Simulation summary

- W5Cr4 [I4/mmm]: SevenNet-0 (machine-learned potential) average volume per atom 14.4 Å3/atom
- Cu2Sb-type MnAlGe [P4/nmm]: DFT-LDA net magnetic moment μ 0.66 Bohr magnetons per atom [experimental value: saturation moment per atom 0.567 μB (Cu2Sb type, spontaneous moment)]
- Y3As2 [R-3m]: DFT-LDA E_f -1.20 eV/atom
- Pb3ZnS2Te2 [P3m1]: GGA-PBEsol effective mass of electrons 0.43 m_e
- C2H8N4O3 [P21/c], under an applied pressure of 1 GPa: vdW-DF-C09 effective mass of electrons 2.73 m_e
- TiPt5P [P4/mmm], (001) in-plane biaxial strain of +2%: GGA-PBEsol density of states N(E) averaged over approximately EF ± 0.2 eV 0.662 states/eV per atom, strain-induced change in total energy 11.96 meV per atom, average in-plane normal stress (+ tensile, − compressive) 6.085 GPa
- Ba3In2O6 [I4/mmm]: r2SCANh computed energy gap 2.00 eV [experimental value: band gap 2.8 eV (tetragonal, powder)]
- Sc3Ni2Hg [P4/mmm]: r2SCAN meta-GGA D_calc 7.175 g/cc, nearest-neighbor distance averaged over all atoms 2.781 Å, average distance from the Ni site to its 8 nearest neighbors 2.737 Å
- Ba2Ti2O5 [Pmmm]: GGA-PBEsol density of states N(E) averaged over approximately EF ± 0.2 eV 0.371 states/eV per atom, maximum spin magnetic moment on a single atom 0.230 μB
- Cu5Al4 [I4/mmm], uniaxial [100] strain of -1%: EAM (force field) strain-induced change in total energy 0.735 meV per atom, uniaxial stress σ (positive in tension) -1.882 GPa
- CsPdC2N2Br [I4/mmm], at 4 GPa: DFT-LDA average volume per atom 20.7 Å3/atom
- Co3Ni2 [P4/mmm], (110) in-plane biaxial strain of +2.25%: GGA-PBEsol net magnetic moment μ 1.26 Bohr magnetons per atom [experimental value: unstrained Co0.6Ni0.4 (alloy, Fm-3m): saturation moment per atom 1.33 μB]
- LaCrCl2F4 [I4/mmm], FM ordering: PBEsol+U net magnetic moment μ 0.38 Bohr magnetons per atom
- Fe4Pt [I4/m]: WC computed energy gap 0.00 eV
- C6H6BrN [P21/m]: r2SCAN+rVV10 (remark: doubtful) directionally averaged hole effective mass (harmonic mean) 5.247 m_e
- Mg2SnSe4 [I-42m]: SG4 elastic modulus C13 23.08 GPa, elastic modulus C33 32.37 GPa, elastic modulus C44 19.21 GPa, VRH Poisson's ratio 0.311, isotropic aggregate VP 3.022 km/s, transverse sound velocity vt of the polycrystalline aggregate 1.584 km/s
- NbNi7 [P-6m2]: GGA-PBEsol lowest zone-center optical phonon frequency (negative if imaginary) 123.1 1/cm
- CsScSe2 [Immm], under an applied pressure of 8 GPa: r2SCAN meta-GGA threshold energy for strong absorption (10 per micrometer) 2.494 eV, reflectance at 589 nm 23.15 %, index of refraction n for 589 nm light 2.851, optical extinction coefficient at a wavelength of 589 nm 0.095, index of refraction n for 193 nm light 1.742, optical extinction coefficient at a wavelength of 193 nm 1.226
- HfTiGe2O8 [Imm2], +1.5% biaxial strain parallel to (001), zero out-of-plane strain: GGA-PBEsol computed minimum vertical band gap 1.472 eV
- SnGe4SiN8 [I-4]: r2SCAN meta-GGA Voigt–Reuss–Hill shear modulus 98.56 GPa, aggregate Young's modulus Y (VRH) 254.1 GPa, elastic modulus C11 278.2 GPa, elastic modulus C12 165.6 GPa, elastic modulus C13 161.2 GPa
- PbSnTe2 [C2/m]: PET-OMAD-S (machine-learned potential) energy per atom referenced to the C2/m atomic arrangement 1.202 meV per atom
- Ba2PtNiS6 [Fm-3m], under an applied pressure of 3 GPa: r2SCAN meta-GGA average volume per atom 20.6 Å3/atom
- BaCaCdSb2 [Cmc21]: M11 computed energy gap 5.35 eV
- Zr3Ta3Si4 [Amm2]: GGA-PBEsol average volume per atom 16.7 Å3/atom